First-principles data

Calculations on 27H-carborundum (+0.5% biaxial strain in the (0001) plane) with hybrid DFT (HSE06) yield a cell volume per atom of 10.4 Å^3/atom. Experimentally, unstrained SiC (R3m) has a volume of 10.35 Å³/atom (diffraction). With MACE-MPA-0 (machine-learned potential), we obtain for rhombohedral V5CN4 (R-3m, no. 166) (remark: without LO-TO splitting) a highest-frequency Γ mode without LO–TO splitting of 538 cm⁻¹. With mBEEF, we obtain for trigonal Sr2ZnH6 (P-3m1, no. 164) a hole effective mass (harmonic mean over directions) of 0.455 m0. With N12, we obtain for monoclinic In4GaP2Sb3 (C2, no. 5) (remark: doubtful: it includes the strain energy of another functional's geometry) a heat of formation of 0.12 eV per atom. With DFT (r2SCAN), we obtain for monoclinic Ru2NiCu2Al5 (Cm, no. 8) an a-axis length of 11.97 Å, a cell parameter along the b axis of 4.139 Å, a length of lattice vector c of 6.888 Å, a ρ_calc of 6.104 g/cc, a mean NN distance of 2.451 Å and a lattice angle β of the conventional cell of 123.6 degrees. With rev-vdW-DF2, we obtain for triclinic Nb2MoWS6Se2 (P1, no. 1) a density of states N(E) averaged over approximately E_F ± 0.4 eV of 0.514 states/eV per atom. Calculations on rhombohedral GaAl3BP5 (R3m, no. 160) with DFT (r2SCAN) yield a cell volume per atom of 18.7 Å^3/atom. Calculations on monoclinic Ga5AlN3As3 (Cm, no. 8) (on the lattice of Ga5AlN3P3) with DFT (r2SCAN) yield a density of states N(E) averaged over approximately E_F ± 0.4 eV of 0.033 states/eV per atom. Calculations on rhombohedral FeMn3Ni3 (R3m, no. 160) (on the lattice of FePt3Ni3) with DFT-PBEsol yield a computed band gap of 0.00 eV. Calculations on hexagonal ScAuNiGa (P63mc, no. 186) with PET-OMat-S (machine-learned potential) yield a heat of formation of -0.61 eV per atom. With DFT (r2SCAN), we obtain for monoclinic LiNb13O33 (C2/m, no. 12) (+0.75% shear strain between [100] and [010]) (remark: doubtful: the cells may differ in a second way, such as a distortion that only some of them made, so their differences needn't come from the stated change) a m_e* of 0.88 m0. With DFT (LDA), we obtain for PdCu5Sn2 (Pmm2) a density of states N(E) averaged over approximately E_F ± 0.2 eV of 0.307 states/eV per atom. Calculations on monoclinic YFeC2 (Cc, no. 9) with DFT (r2SCAN) yield a cell volume per atom of 12.0 Å^3/atom. Calculations on tetragonal CuFePb (P4/nmm, no. 129) with DFT (r2SCAN) yield a density of states N(E) averaged over approximately E_F ± 0.2 eV of 0.606 states/eV per atom, a spin polarization near the Fermi level of -40.52 %, a G_Hill of 32.16 GPa, a VRH Young's modulus of 85.53 GPa, an elastic constant C11 of 118.2 GPa and an elastic constant C12 of 96.26 GPa. Calculations on hexagonal CoTiAl6 (P-6m2, no. 187) (on the lattice of CoCuAl6) with DFT-PBEsol yield a density of states N(E) averaged over approximately E_F ± 0.2 eV of 0.425 states/eV per atom. Calculations on orthorhombic Al5N3PAs (Imm2, no. 44) with DFT-PBEsol yield a density of states N(E) averaged over approximately E_F ± 0.2 eV of 0.051 states/eV per atom. With hybrid DFT (HSE06), we obtain for rhombohedral Ge2AlTaO6 (R-3, no. 148) (R-3 order with 100% unlike pairs) a computed band gap of 3.14 eV. Calculations on hexagonal YZnSn (P63/mmc, no. 194) with r2SCAN+D3(BJ) yield a cell volume per atom of 22.1 Å^3/atom. With HSE12+SOC, we obtain for TiCdMg2 (P4/mmm) a density of states N(E) averaged over approximately E_F ± 0.2 eV of 0.463 states/eV per atom and an average electron speed at the Fermi level of 5.624 10⁵ m/s. With DFT (LDA), we obtain for CoNiPt2 (P-6m2) (on the lattice of CoNiCu2) a density of states N(E) averaged over approximately E_F ± 0.2 eV of 1.091 states/eV per atom, a spin polarization near the Fermi level of -54.61 % and a maximum site-projected spin moment of 1.652 μ_B. With DFT (r2SCAN), we obtain for orthorhombic Cu2SiS2Te (Imm2, no. 44) a ρ_calc of 4.774 g/cc, a mean NN distance of 2.256 Å, an a-axis length of 3.885 Å, a cell parameter along the b axis of 11.23 Å, a length of lattice vector c of 5.530 Å and a mean bond length between the Si site and its 2 nearest neighbours of 2.125 Å. Calculations on triclinic TeI (tellurium(I) iodide) (P-1, no. 2) with rev-vdW-DF2 (remark: doubtful: it relaxed to a cell whose proportions differ from the given one's by over 8%) yield a hole effective mass (harmonic mean over directions) of 0.809 m0. Calculations on rhombohedral RbKSrCr2O8 (R3m, no. 160) (+1.5% biaxial strain in the (0001) plane) with r2SCAN+rVV10 yield a cell volume per atom of 15.4 Å^3/atom. With hybrid DFT (HSE06), we obtain for Zr3RhFe2Al3 (P-62m) a density of states N(E) averaged over approximately E_F ± 0.2 eV of 0.564 states/eV per atom.